Relaxed structures from a DFT study of interstitial Fe in Si2CN4 (Aea2)

They can include metastable forms and reference structures, such as a clean host or a free molecule. Learned potentials proposed many of the starting structures, and made any amorphous part.

A periodic cell (C12FeN48Si24, charge +2, net moment 4 μB), relaxed in DD-RSH-CAM:
85
Lattice="10.9346 0 0 5.4673 -6.963 -7.2743 5.4673 6.963 -7.2743" pbc="T T T"
C 11.045 -0.024 -14.377
C 16.275 0.03 -14.352
N 13.723 -1.183 -12.218
N 19.365 -1.121 -11.896
C 13.616 0.005 -11.947
C 19.159 0.054 -11.91
N 18.958 1.228 -11.893
N 13.481 1.164 -11.805
Si 7.663 -4.118 -9.72
Si 13.148 -4.138 -9.66
Si 10.405 -2.811 -9.676
Si 15.871 -2.806 -9.679
Si 11.471 2.811 -9.673
Si 16.923 2.811 -9.705
Si 8.717 4.119 -9.679
Si 14.208 4.171 -9.675
N 16.253 -1.182 -9.475
C 16.411 -0.001 -9.502
N 16.563 1.181 -9.496
N 10.699 -1.168 -9.428
C 10.917 0.005 -9.447
N 11.136 1.178 -9.427
N 11.637 -3.756 -8.92
N 17.097 -3.785 -8.934
N 8.908 -3.263 -8.921
N 14.367 -3.165 -8.921
N 7.499 3.161 -8.915
N 12.972 3.229 -8.929
N 10.232 3.775 -8.93
N 15.716 3.765 -8.93
Si 5.974 -4.123 -7.26
Si 11.487 -4.122 -7.256
Si 8.722 -2.887 -7.257
Si 14.202 -2.757 -7.257
Si 7.655 2.688 -7.269
Si 13.167 2.875 -7.262
Si 15.923 4.117 -7.272
Si 10.401 4.156 -7.277
N 5.587 -5.811 -7.071
N 11.182 -5.817 -7.053
N 5.738 5.718 -7.096
Fe 7.952 5.668 -7.092
N 10.325 5.869 -7.064
N 8.325 -1.266 -7.024
N 13.9 -1.11 -7.038
C 8.197 -0.087 -7.042
C 13.691 0.065 -7.034
N 8.071 1.102 -7.013
N 13.484 1.241 -6.988
N 7.499 -3.857 -6.498
N 12.973 -3.713 -6.501
N 10.223 -3.244 -6.495
N 15.7 -3.19 -6.491
N 6.174 3.13 -6.496
N 11.656 3.305 -6.505
N 8.852 3.754 -6.532
N 14.4 3.854 -6.515
Si 11.474 2.856 -4.851
Si 7.661 -4.12 -4.804
Si 13.133 -4.102 -4.835
Si 4.94 -2.799 -4.821
Si 10.399 -2.785 -4.842
Si 5.985 2.803 -4.81
Si 8.718 4.099 -4.818
Si 14.22 4.204 -4.836
N 10.727 -1.135 -4.674
C 10.925 0.041 -4.693
N 11.125 1.219 -4.672
N 5.311 -1.176 -4.585
C 5.478 0.003 -4.588
N 5.639 1.183 -4.534
N 6.153 -3.775 -4.07
N 11.632 -3.719 -4.079
N 8.895 -3.18 -4.075
N 3.419 -3.142 -4.071
N 7.496 3.202 -4.058
N 12.972 3.253 -4.094
N 4.778 3.79 -4.076
N 10.227 3.79 -4.085
N 2.515 1.139 -2.34
C 2.674 -0.017 -2.22
C 8.236 0.022 -2.179
N 8.043 1.197 -2.159
N 8.438 -1.153 -2.143
N 2.795 -1.209 -1.936

A periodic cell (C12FeN48Si24, charge +1, net moment 3 μB), relaxed in DD-RSH-CAM with forces of up to 0.16 eV/Å left:
85
Lattice="10.9346 0 0 5.4673 -6.963 -7.2743 5.4673 6.963 -7.2743" pbc="T T T"
C 11.422 -0.018 -14.39
C 16.291 0.045 -14.347
N 13.75 -1.171 -12.139
N 19.357 -1.123 -11.894
C 13.635 0.018 -11.914
C 19.155 0.052 -11.916
N 18.942 1.224 -11.891
N 13.503 1.181 -11.769
Si 7.658 -4.133 -9.721
Si 13.144 -4.136 -9.665
Si 10.397 -2.813 -9.68
Si 15.882 -2.823 -9.675
Si 11.466 2.816 -9.671
Si 16.915 2.809 -9.703
Si 8.711 4.124 -9.671
Si 14.207 4.174 -9.675
N 16.248 -1.19 -9.475
C 10.909 0.007 -9.458
C 16.402 -0.008 -9.509
N 16.55 1.175 -9.51
N 10.699 -1.167 -9.445
N 11.12 1.182 -9.429
N 17.102 -3.796 -8.932
N 11.635 -3.746 -8.923
N 8.9 -3.257 -8.925
N 14.368 -3.169 -8.926
N 7.498 3.142 -8.927
N 12.969 3.228 -8.929
N 10.228 3.779 -8.928
N 15.711 3.768 -8.931
Si 5.962 -4.223 -7.255
Si 11.483 -4.112 -7.258
Si 8.707 -2.889 -7.256
Si 14.216 -2.769 -7.257
Si 7.647 2.702 -7.27
Si 13.156 2.874 -7.26
Si 15.934 4.147 -7.265
Si 10.383 4.179 -7.274
N 5.471 -5.837 -7.101
N 11.191 -5.797 -7.05
N 5.747 5.682 -7.065
N 10.362 5.883 -7.056
N 8.33 -1.256 -7.034
N 13.918 -1.113 -7.044
C 8.206 -0.076 -7.05
C 13.686 0.058 -7.042
N 8.089 1.115 -7.019
N 13.452 1.23 -7
Fe 7.776 5.767 -7.047
N 7.499 -3.86 -6.497
N 12.968 -3.702 -6.5
N 10.219 -3.231 -6.497
N 15.708 -3.202 -6.499
N 6.155 3.089 -6.5
N 11.641 3.313 -6.507
N 8.83 3.785 -6.538
N 14.394 3.839 -6.518
Si 11.466 2.862 -4.853
Si 7.666 -4.128 -4.811
Si 13.134 -4.104 -4.838
Si 4.942 -2.816 -4.835
Si 10.398 -2.786 -4.841
Si 5.984 2.792 -4.813
Si 8.712 4.121 -4.82
Si 14.216 4.202 -4.844
N 10.733 -1.135 -4.673
C 10.925 0.042 -4.692
N 11.12 1.22 -4.677
N 5.301 -1.183 -4.605
C 5.474 -0.006 -4.584
N 5.643 1.173 -4.506
N 6.158 -3.773 -4.067
N 11.632 -3.721 -4.079
N 8.895 -3.172 -4.076
N 3.42 -3.148 -4.067
N 7.494 3.204 -4.064
N 12.967 3.254 -4.098
N 4.772 3.78 -4.08
N 10.219 3.788 -4.085
N 2.546 1.138 -2.35
C 2.689 -0.022 -2.212
C 8.23 0.024 -2.18
N 8.026 1.197 -2.174
N 8.424 -1.152 -2.148
N 2.814 -1.211 -1.944

A periodic cell (C12FeN48Si24, net moment 2 μB), relaxed in DD-RSH-CAM with forces of up to 0.16 eV/Å left:
85
Lattice="10.9346 0 0 5.4673 -6.963 -7.2743 5.4673 6.963 -7.2743" pbc="T T T"
C 10.934 -0.076 -14.314
C 16.406 -0.04 -14.32
N 19.228 1.19 -12.097
N 19.352 -1.209 -11.984
N 13.872 -1.22 -11.859
C 13.666 -0.044 -11.893
C 18.968 0.005 -11.885
N 13.467 1.129 -11.886
Fe 17.674 -1.226 -10.957
Si 7.662 -4.191 -9.677
Si 13.111 -4.2 -9.684
Si 10.387 -2.854 -9.689
Si 15.851 -2.901 -9.653
C 16.587 -0.052 -9.693
Si 16.911 2.704 -9.674
Si 11.451 2.782 -9.68
Si 8.71 4.101 -9.676
Si 14.199 4.096 -9.679
N 16.307 -1.281 -9.489
N 10.702 -1.207 -9.491
C 10.905 -0.032 -9.492
N 11.104 1.142 -9.448
N 16.443 1.117 -9.306
N 17.082 -3.865 -8.916
N 11.613 -3.792 -8.927
N 14.348 -3.273 -8.921
N 8.878 -3.23 -8.922
N 7.497 3.126 -8.931
N 12.959 3.156 -8.925
N 10.227 3.738 -8.92
N 15.706 3.72 -8.941
Si 11.454 -4.174 -7.257
Si 14.196 -2.871 -7.255
Si 7.671 2.768 -7.261
Si 13.126 2.752 -7.267
Si 10.399 4.109 -7.252
Si 15.874 4.076 -7.275
Si 5.991 -4.227 -7.24
Si 8.713 -2.862 -7.245
N 11.111 -5.826 -7.065
N 13.915 -1.218 -7.07
C 13.67 -0.054 -7.077
N 5.698 -5.871 -7.021
N 8.363 -1.223 -7.037
C 8.204 -0.042 -7.042
N 8.051 1.139 -7.006
N 13.416 1.11 -7.037
N 10.771 5.74 -6.973
N 16.184 5.716 -7.024
N 7.492 -3.814 -6.492
N 12.941 -3.765 -6.503
N 10.217 -3.25 -6.495
N 15.692 -3.278 -6.497
N 6.17 3.149 -6.501
N 11.625 3.15 -6.497
N 8.891 3.732 -6.499
N 14.375 3.667 -6.513
Si 14.227 4.115 -4.872
Si 7.664 -4.189 -4.823
Si 13.162 -4.204 -4.847
Si 4.927 -2.868 -4.834
Si 10.417 -2.894 -4.821
Si 5.993 2.761 -4.839
Si 11.451 2.752 -4.838
Si 8.713 4.102 -4.831
N 5.295 -1.228 -4.654
C 5.472 -0.051 -4.652
N 10.777 -1.243 -4.61
C 10.971 -0.069 -4.62
N 5.649 1.128 -4.606
N 11.172 1.111 -4.587
N 11.636 -3.869 -4.078
N 6.16 -3.802 -4.07
N 3.419 -3.209 -4.071
N 8.9 -3.248 -4.073
N 7.491 3.154 -4.075
N 12.923 3.27 -4.052
N 4.758 3.7 -4.078
N 10.227 3.709 -4.076
N 2.596 1.142 -2.291
N 8.392 -1.224 -2.184
C 8.177 -0.053 -2.212
C 2.739 -0.042 -2.233
N 7.959 1.119 -2.203
N 2.888 -1.221 -2.142

A periodic cell (C12FeN48Si24, charge -4), relaxed in DD-RSH-CAM with forces of up to 0.29 eV/Å left:
85
Lattice="10.9346 0 0 5.4673 -6.963 -7.2743 5.4673 6.963 -7.2743" pbc="T T T"
C 11.454 -0.09 -14.326
C 16.379 -0.017 -14.33
C 13.619 0.099 -12.537
N 13.796 -1.132 -11.998
N 19.304 -1.169 -11.873
C 19.154 0.013 -11.903
N 18.968 1.193 -11.857
N 13.517 1.148 -11.755
Si 7.681 -4.28 -9.687
Si 13.149 -4.135 -9.702
Si 10.395 -2.837 -9.675
Si 15.897 -2.846 -9.682
Si 11.464 2.817 -9.699
Si 16.925 2.819 -9.669
Si 14.202 4.134 -9.696
Si 8.689 4.287 -9.616
N 10.744 -1.186 -9.465
C 10.935 -0.008 -9.486
C 16.385 -0.009 -9.491
N 16.578 1.167 -9.477
N 16.216 -1.187 -9.444
N 11.097 1.172 -9.437
N 11.648 -3.764 -8.914
N 17.115 -3.773 -8.927
N 8.905 -3.226 -8.929
N 14.377 -3.215 -8.921
N 7.506 3.156 -8.939
N 12.963 3.207 -8.92
N 10.238 3.754 -8.937
N 15.69 3.753 -8.927
Si 5.985 -4.286 -7.253
Si 8.718 -2.874 -7.263
Si 14.231 -2.844 -7.251
Si 7.652 2.797 -7.266
Si 13.152 2.829 -7.257
Si 10.377 4.111 -7.275
Si 15.891 4.284 -7.255
Si 11.486 -4.166 -7.247
N 11.21 -5.825 -7.051
N 8.489 -1.193 -7.057
N 13.834 -1.192 -7.06
C 8.2 -0.036 -7.081
C 13.657 -0.013 -7.086
N 7.913 1.121 -7.066
N 13.471 1.166 -7.074
N 16.028 5.883 -7.064
Fe 7.886 6.439 -7.065
N 5.499 -5.815 -7.033
N 10.662 5.778 -7.02
N 12.98 -3.759 -6.481
N 7.487 -3.741 -6.497
N 10.243 -3.241 -6.502
N 15.72 -3.18 -6.495
N 6.161 3.2 -6.512
N 11.644 3.217 -6.507
N 8.927 3.646 -6.493
N 14.381 3.737 -6.494
Si 8.698 4.268 -4.851
Si 7.688 -4.251 -4.849
Si 13.162 -4.118 -4.799
Si 4.944 -2.814 -4.829
Si 10.393 -2.832 -4.835
Si 6.007 2.849 -4.848
Si 11.453 2.842 -4.83
Si 14.191 4.141 -4.84
N 10.769 -1.181 -4.67
C 10.933 0.003 -4.678
N 11.072 1.186 -4.685
N 5.289 -1.156 -4.619
C 5.466 0.022 -4.633
N 5.667 1.197 -4.626
N 11.635 -3.759 -4.069
N 6.173 -3.745 -4.072
N 8.893 -3.184 -4.087
N 7.502 3.216 -4.08
N 12.955 3.216 -4.081
N 4.763 3.766 -4.07
N 10.222 3.775 -4.079
N 3.427 -3.14 -4.05
N 2.576 1.07 -2.448
N 8.339 -1.182 -2.248
C 8.19 -0.002 -2.241
N 8.002 1.177 -2.23
N 2.857 -1.176 -1.834
C 2.703 0.138 -1.542

A periodic cell (C12FeN48Si24, charge -4, net moment 4 μB), relaxed in DD-RSH-CAM with forces of up to 0.18 eV/Å left:
85
Lattice="10.9346 0 0 5.4673 -6.963 -7.2743 5.4673 6.963 -7.2743" pbc="T T T"
C 16.448 -0.014 -14.351
C 11.204 -0.101 -14.324
Fe 13.255 -0.079 -14.302
C 13.729 -0.001 -12.294
N 19.31 -1.186 -11.875
C 19.136 -0.009 -11.915
N 18.927 1.166 -11.879
N 13.953 -1.124 -11.629
N 13.532 1.14 -11.649
Si 7.691 -4.282 -9.703
Si 13.149 -4.137 -9.699
Si 15.907 -2.852 -9.674
Si 10.385 -2.842 -9.677
Si 11.47 2.798 -9.702
Si 16.933 2.82 -9.662
Si 14.195 4.129 -9.701
Si 8.738 4.266 -9.664
N 10.728 -1.196 -9.453
C 10.934 -0.021 -9.486
C 16.424 -0.02 -9.47
N 16.607 1.161 -9.456
N 16.278 -1.202 -9.419
N 11.109 1.155 -9.45
N 11.645 -3.758 -8.918
N 17.118 -3.806 -8.926
N 8.895 -3.223 -8.922
N 14.386 -3.229 -8.915
N 7.51 3.203 -8.934
N 12.962 3.203 -8.917
N 10.243 3.71 -8.924
N 15.683 3.747 -8.927
Si 5.952 -4.288 -7.255
Si 11.475 -4.149 -7.252
Si 8.692 -2.863 -7.257
Si 13.125 2.803 -7.257
Si 7.666 2.863 -7.259
Si 10.394 4.131 -7.277
Si 15.831 4.27 -7.255
Si 14.233 -2.85 -7.25
N 5.338 -5.795 -7.053
N 8.394 -1.177 -7.054
N 13.844 -1.203 -7.063
C 8.196 0.003 -7.069
C 13.632 -0.031 -7.089
N 13.408 1.138 -7.078
N 10.818 5.768 -7.069
N 15.78 5.894 -7.08
N 11.196 -5.803 -7.042
N 8.003 1.184 -7.048
N 7.491 -3.808 -6.495
N 12.97 -3.752 -6.483
N 10.23 -3.218 -6.5
N 15.733 -3.166 -6.505
N 11.62 3.186 -6.503
N 6.163 3.256 -6.509
N 14.361 3.677 -6.477
N 8.905 3.784 -6.485
Si 6.006 2.845 -4.852
Si 7.701 -4.283 -4.816
Si 13.161 -4.142 -4.811
Si 4.954 -2.829 -4.835
Si 10.393 -2.842 -4.824
Si 11.453 2.823 -4.827
Si 14.18 4.126 -4.837
Si 8.727 4.275 -4.79
C 5.477 0.008 -4.661
C 10.942 -0.014 -4.669
N 5.679 1.186 -4.676
N 11.088 1.166 -4.688
N 5.308 -1.17 -4.636
N 10.764 -1.195 -4.647
N 6.183 -3.76 -4.075
N 11.64 -3.771 -4.068
N 3.455 -3.216 -4.069
N 8.893 -3.191 -4.089
N 7.503 3.21 -4.082
N 12.934 3.236 -4.079
N 4.755 3.748 -4.071
N 10.228 3.733 -4.059
N 2.631 1.093 -2.582
N 8.327 -1.186 -2.287
C 8.171 -0.008 -2.257
N 3.041 -1.129 -2.187
N 7.979 1.171 -2.228
C 2.797 0.096 -1.739

A periodic cell (C12FeN48Si24, net moment 4 μB), relaxed in DD-RSH-CAM with forces of up to 0.16 eV/Å left:
85
Lattice="10.9346 0 0 5.4673 -6.963 -7.2743 5.4673 6.963 -7.2743" pbc="T T T"
C 16.442 -0.066 -14.285
C 10.926 -0.048 -14.303
N 19.168 1.083 -11.965
N 18.887 -1.315 -11.88
N 14.065 -1.177 -11.869
C 13.712 -0.026 -11.896
C 18.655 -0.049 -11.873
N 13.418 1.121 -11.89
Fe 16.843 -1.112 -11.743
C 16.561 -0.024 -9.859
Si 7.692 -4.219 -9.664
Si 13.151 -4.172 -9.687
Si 10.399 -2.816 -9.684
Si 15.922 -2.848 -9.654
Si 16.942 2.696 -9.668
Si 11.477 2.813 -9.667
Si 8.731 4.091 -9.667
Si 14.232 4.103 -9.678
N 16.357 -1.247 -9.568
N 10.731 -1.174 -9.463
C 10.914 0.005 -9.478
N 11.103 1.181 -9.444
N 16.579 1.099 -9.317
N 11.647 -3.766 -8.937
N 17.117 -3.845 -8.914
N 14.4 -3.25 -8.933
N 8.906 -3.235 -8.921
N 7.522 3.126 -8.914
N 12.986 3.176 -8.917
N 15.73 3.719 -8.924
N 10.265 3.786 -8.897
Si 11.493 -4.182 -7.281
Si 14.214 -2.883 -7.257
Si 13.162 2.748 -7.261
Si 15.875 4.099 -7.255
N 11.137 -5.875 -7.183
Si 6.008 -4.204 -7.242
Si 8.748 -2.865 -7.246
Si 7.672 2.754 -7.249
Si 10.425 4.088 -7.217
C 13.681 -0.068 -7.074
N 13.484 1.107 -7.052
N 5.686 -5.841 -7.018
N 8.445 -1.222 -7.007
N 13.861 -1.246 -7.049
C 8.231 -0.049 -7.019
N 8.034 1.126 -6.975
N 16.178 5.743 -7.002
N 10.824 5.716 -6.719
N 7.513 -3.805 -6.49
N 12.986 -3.843 -6.504
N 10.249 -3.301 -6.494
N 15.715 -3.25 -6.491
N 11.645 3.102 -6.498
N 6.179 3.172 -6.487
N 8.905 3.721 -6.494
N 14.37 3.708 -6.495
Si 13.189 -4.276 -4.823
Si 7.668 -4.17 -4.822
Si 10.448 -2.933 -4.821
Si 4.933 -2.839 -4.826
Si 11.492 2.684 -4.834
Si 5.982 2.811 -4.824
Si 8.748 4.107 -4.835
Si 14.146 4.12 -4.831
N 10.801 -1.286 -4.616
N 5.249 -1.182 -4.633
C 10.932 -0.105 -4.624
C 5.446 -0.005 -4.625
N 11.054 1.084 -4.588
N 5.642 1.173 -4.571
N 11.662 -3.889 -4.076
N 6.182 -3.757 -4.057
N 3.444 -3.25 -4.059
N 8.931 -3.277 -4.067
N 12.995 3.046 -4.074
N 7.505 3.205 -4.074
N 4.754 3.789 -4.082
N 10.307 3.758 -4.111
N 2.9 -1.239 -2.156
N 8.419 -1.208 -2.224
C 2.747 -0.058 -2.161
C 8.21 -0.034 -2.24
N 7.993 1.141 -2.221
N 2.601 1.124 -2.11

A periodic cell (C12FeN48Si24, charge -4, net moment 4 μB), relaxed in DD-RSH-CAM:
85
Lattice="10.9346 0 0 5.4673 -6.963 -7.2743 5.4673 6.963 -7.2743" pbc="T T T"
C 11.587 -0.055 -14.38
C 15.81 0.11 -14.362
C 13.66 -0.032 -12.318
N 19.382 -1.142 -11.886
C 19.157 0.028 -11.917
N 18.937 1.199 -11.861
N 13.839 -1.167 -11.686
N 13.476 1.118 -11.726
Si 7.666 -4.247 -9.721
Si 13.128 -4.151 -9.682
Si 10.39 -2.85 -9.672
Si 15.877 -2.849 -9.678
Si 11.447 2.81 -9.677
Si 16.922 2.814 -9.681
Si 14.196 4.127 -9.689
Si 8.708 4.231 -9.642
N 10.683 -1.187 -9.464
C 10.909 -0.015 -9.474
C 16.406 -0.022 -9.493
N 16.596 1.156 -9.489
N 16.247 -1.202 -9.435
N 11.103 1.159 -9.418
N 11.638 -3.755 -8.918
N 17.104 -3.789 -8.931
N 8.891 -3.255 -8.928
N 14.365 -3.22 -8.912
N 7.494 3.174 -8.93
N 12.954 3.207 -8.921
N 10.218 3.743 -8.926
N 15.688 3.734 -8.926
Si 5.983 -4.27 -7.257
Si 8.705 -2.867 -7.261
Si 7.665 2.818 -7.253
Si 13.137 2.861 -7.25
Si 15.941 4.244 -7.267
Si 10.391 4.251 -7.268
Si 11.414 -4.238 -7.247
Si 14.196 -2.837 -7.246
N 5.552 -5.846 -7.053
N 11.132 -5.825 -7.068
N 8.336 -1.204 -7.082
N 13.878 -1.162 -7.058
C 8.192 -0.021 -7.089
C 13.676 0.015 -7.071
N 8.048 1.163 -7.057
N 5.462 5.782 -7.123
N 10.765 5.832 -7.072
Fe 8.266 6.697 -7.095
N 13.476 1.193 -7.045
N 7.498 -3.801 -6.501
N 12.938 -3.738 -6.491
N 10.226 -3.163 -6.507
N 15.701 -3.222 -6.499
N 6.143 3.119 -6.504
N 11.619 3.228 -6.517
N 8.868 3.781 -6.496
N 14.389 3.79 -6.512
Si 11.452 2.853 -4.855
Si 7.676 -4.28 -4.825
Si 13.125 -4.122 -4.831
Si 4.931 -2.854 -4.83
Si 10.371 -2.816 -4.838
Si 5.999 2.802 -4.832
Si 8.698 4.231 -4.805
Si 14.203 4.166 -4.85
C 10.92 0.014 -4.661
N 11.097 1.19 -4.702
N 5.283 -1.198 -4.637
N 10.721 -1.163 -4.608
C 5.463 -0.021 -4.618
N 5.662 1.154 -4.577
N 6.157 -3.782 -4.067
N 11.618 -3.745 -4.074
N 3.412 -3.171 -4.064
N 8.875 -3.205 -4.083
N 7.497 3.172 -4.075
N 12.946 3.261 -4.098
N 4.76 3.744 -4.073
N 10.214 3.738 -4.065
N 2.529 1.087 -2.568
N 8.388 -1.187 -2.212
C 8.203 -0.01 -2.215
N 8.018 1.167 -2.225
N 2.902 -1.173 -1.956
C 2.71 0.104 -1.767

A periodic cell (C12FeN48Si24, net moment 4 μB), relaxed in HSE06:
85
Lattice="10.9346 0 0 5.4673 -6.963 -7.2743 5.4673 6.963 -7.2743" pbc="T T T"
C 16.441 -0.066 -14.272
C 10.922 -0.048 -14.287
N 19.183 1.072 -11.96
N 18.887 -1.332 -11.853
C 18.668 -0.066 -11.86
C 13.696 -0.029 -11.87
N 13.415 1.131 -11.86
N 14.027 -1.19 -11.834
Fe 16.893 -0.97 -11.647
N 17.12 3.037 -11.373
C 16.567 -0.021 -9.866
Si 7.696 -4.225 -9.675
Si 13.15 -4.17 -9.7
Si 15.921 -2.866 -9.683
Si 10.398 -2.808 -9.696
Si 16.947 2.694 -9.679
Si 11.475 2.825 -9.677
Si 8.732 4.088 -9.678
Si 14.236 4.1 -9.691
N 16.385 -1.259 -9.598
C 10.905 0.016 -9.459
N 10.744 -1.174 -9.438
N 11.068 1.203 -9.422
N 16.557 1.1 -9.308
N 11.639 -3.773 -8.958
N 14.395 -3.232 -8.954
N 17.11 -3.862 -8.934
N 8.897 -3.216 -8.94
N 7.537 3.097 -8.931
N 12.999 3.154 -8.936
N 15.746 3.736 -8.946
N 10.277 3.822 -8.913
Si 6.007 -4.202 -7.255
Si 11.492 -4.186 -7.298
Si 8.747 -2.867 -7.258
Si 14.212 -2.887 -7.27
Si 13.159 2.746 -7.272
Si 7.677 2.757 -7.255
Si 15.875 4.096 -7.267
N 11.109 -5.866 -7.191
Si 10.431 4.1 -7.222
C 13.675 -0.073 -7.055
N 5.655 -5.83 -6.997
N 13.824 -1.262 -7.025
N 8.425 -1.232 -6.979
C 8.235 -0.047 -6.993
N 13.51 1.114 -7.031
N 5.262 5.732 -6.983
N 8.059 1.139 -6.945
N 10.85 5.713 -6.693
N 12.997 -3.87 -6.525
N 7.52 -3.822 -6.51
N 10.256 -3.288 -6.515
N 15.724 -3.227 -6.51
N 11.637 3.085 -6.515
N 6.17 3.154 -6.506
N 8.899 3.748 -6.514
N 14.362 3.72 -6.511
Si 13.192 -4.287 -4.838
Si 7.667 -4.17 -4.833
Si 10.452 -2.941 -4.837
Si 4.931 -2.834 -4.838
Si 11.49 2.681 -4.844
Si 5.984 2.817 -4.834
Si 8.756 4.108 -4.844
Si 14.145 4.102 -4.84
N 10.843 -1.307 -4.601
N 5.254 -1.183 -4.611
C 10.944 -0.115 -4.611
C 5.434 0.004 -4.605
N 11.034 1.083 -4.57
N 5.608 1.191 -4.543
N 6.176 -3.76 -4.073
N 8.927 -3.262 -4.086
N 3.435 -3.243 -4.078
N 13.01 3.01 -4.094
N 7.514 3.188 -4.093
N 10.304 3.74 -4.122
N 4.763 3.816 -4.104
N 8.396 -1.22 -2.204
C 8.212 -0.034 -2.226
N 8.019 1.151 -2.203
N 2.863 -1.254 -2.134
C 2.738 -0.063 -2.137
N 2.618 1.128 -2.076

A periodic cell (C12FeN48Si24, net moment 2 μB), relaxed in HSE06 with forces of up to 0.20 eV/Å left:
85
Lattice="10.9346 0 0 5.4673 -6.963 -7.2743 5.4673 6.963 -7.2743" pbc="T T T"
C 10.918 -0.041 -14.295
C 16.451 -0.071 -14.24
N 19.167 1.081 -11.954
N 18.938 -1.326 -11.891
C 18.688 -0.071 -11.882
C 13.698 -0.033 -11.871
N 13.408 1.126 -11.864
N 14.016 -1.195 -11.831
Fe 17.01 -1.139 -11.497
C 16.539 -0.016 -9.837
Si 7.697 -4.219 -9.674
Si 13.14 -4.177 -9.704
Si 15.893 -2.884 -9.681
Si 10.405 -2.803 -9.696
Si 16.952 2.71 -9.681
Si 11.477 2.831 -9.681
Si 8.735 4.096 -9.676
Si 14.235 4.098 -9.696
N 16.296 -1.247 -9.629
C 10.902 0.023 -9.46
N 10.74 -1.167 -9.439
N 11.065 1.21 -9.424
N 16.56 1.111 -9.311
N 11.635 -3.777 -8.955
N 17.113 -3.839 -8.933
N 8.898 -3.208 -8.946
N 14.379 -3.244 -8.944
N 7.541 3.102 -8.932
N 13 3.153 -8.94
N 15.747 3.739 -8.949
N 10.281 3.828 -8.917
Si 6.007 -4.194 -7.254
Si 11.487 -4.199 -7.295
Si 8.749 -2.865 -7.261
Si 14.202 -2.887 -7.264
Si 13.159 2.748 -7.278
Si 7.685 2.764 -7.256
Si 15.88 4.1 -7.271
N 11.116 -5.871 -7.178
Si 10.435 4.111 -7.225
C 13.673 -0.071 -7.064
N 5.65 -5.822 -7.007
N 13.823 -1.259 -7.034
N 8.426 -1.229 -6.983
C 8.236 -0.044 -6.996
N 13.509 1.116 -7.042
N 5.258 5.739 -6.989
N 8.058 1.141 -6.948
N 10.859 5.708 -6.685
N 12.991 -3.87 -6.522
N 7.521 -3.819 -6.509
N 10.255 -3.287 -6.516
N 15.72 -3.222 -6.514
N 11.64 3.091 -6.515
N 6.177 3.159 -6.51
N 14.371 3.71 -6.52
N 8.905 3.751 -6.513
Si 14.163 4.097 -4.852
Si 13.186 -4.279 -4.837
Si 7.663 -4.176 -4.833
Si 10.447 -2.938 -4.839
Si 4.928 -2.832 -4.841
Si 11.491 2.678 -4.847
Si 5.99 2.815 -4.838
Si 8.76 4.109 -4.843
N 10.836 -1.306 -4.601
N 5.247 -1.181 -4.617
C 10.942 -0.115 -4.612
C 5.433 0.004 -4.609
N 11.038 1.082 -4.571
N 5.613 1.191 -4.548
N 11.654 -3.91 -4.095
N 6.172 -3.754 -4.077
N 8.924 -3.265 -4.091
N 3.434 -3.24 -4.076
N 13.011 3.026 -4.095
N 7.516 3.188 -4.095
N 10.305 3.731 -4.115
N 4.772 3.813 -4.103
N 8.395 -1.224 -2.207
C 8.205 -0.039 -2.229
N 8.009 1.145 -2.208
N 2.856 -1.248 -2.138
C 2.732 -0.057 -2.135
N 2.608 1.134 -2.07

A periodic cell (C12FeN48Si24, charge -1, net moment 3 μB), relaxed in HSE06 with forces of up to 0.22 eV/Å left:
85
Lattice="10.9346 0 0 5.4673 -6.963 -7.2743 5.4673 6.963 -7.2743" pbc="T T T"
C 10.882 0.033 -14.33
C 16.434 -0.015 -14.32
C 13.615 0.111 -12.526
N 13.794 -1.161 -12.229
N 19.287 -1.154 -11.86
C 19.152 0.04 -11.878
N 19.017 1.234 -11.853
N 13.468 1.138 -11.778
Si 7.669 -4.286 -9.689
Si 13.149 -4.123 -9.711
Si 10.388 -2.835 -9.683
Si 15.878 -2.823 -9.707
Si 11.473 2.798 -9.71
Si 16.926 2.81 -9.704
Si 14.198 4.147 -9.714
Si 8.709 4.22 -9.627
N 16.238 -1.189 -9.451
C 16.375 0.001 -9.483
N 16.524 1.19 -9.453
N 10.733 -1.198 -9.417
C 10.927 -0.013 -9.441
N 11.102 1.173 -9.399
N 17.08 -3.796 -8.954
N 8.887 -3.254 -8.954
N 7.516 3.12 -8.964
N 10.258 3.766 -8.959
N 11.636 -3.785 -8.943
N 14.363 -3.173 -8.938
N 12.977 3.204 -8.944
N 15.714 3.789 -8.948
Si 11.494 -4.152 -7.269
Si 5.957 -4.134 -7.278
Si 8.709 -2.896 -7.287
Si 14.205 -2.783 -7.267
Si 7.661 2.753 -7.291
Si 13.161 2.851 -7.273
Si 10.415 4.104 -7.293
Si 15.887 4.166 -7.276
C 8.173 -0.068 -7.056
C 13.687 0.039 -7.053
N 11.286 -5.827 -7.033
N 5.418 -5.734 -7.033
N 8.358 -1.251 -7.04
N 13.826 -1.15 -7.049
N 7.986 1.118 -7.021
N 13.547 1.229 -7.008
N 5.398 5.789 -7.028
N 10.653 5.779 -7.007
Fe 8.297 6.167 -6.994
N 7.477 -3.827 -6.533
N 12.984 -3.734 -6.502
N 10.225 -3.255 -6.523
N 15.713 -3.123 -6.503
N 6.158 3.174 -6.53
N 11.651 3.202 -6.519
N 8.912 3.686 -6.548
N 14.368 3.832 -6.516
Si 10.381 -2.833 -4.857
Si 8.719 4.198 -4.881
Si 7.665 -4.23 -4.849
Si 13.156 -4.091 -4.82
Si 4.937 -2.784 -4.816
Si 6.001 2.85 -4.844
Si 11.465 2.824 -4.845
Si 14.181 4.162 -4.826
N 10.752 -1.19 -4.661
C 10.911 0 -4.672
N 11.053 1.191 -4.657
N 5.336 -1.157 -4.56
C 5.485 0.032 -4.59
N 5.651 1.219 -4.576
N 6.143 -3.788 -4.102
N 11.621 -3.769 -4.099
N 8.871 -3.184 -4.109
N 3.402 -3.08 -4.06
N 7.51 3.225 -4.1
N 12.973 3.176 -4.089
N 4.772 3.803 -4.095
N 10.234 3.795 -4.11
N 2.499 1.051 -2.293
N 8.39 -1.173 -2.17
C 8.221 0.014 -2.225
N 8.053 1.201 -2.228
N 2.868 -1.229 -1.709
C 2.678 0.059 -1.508
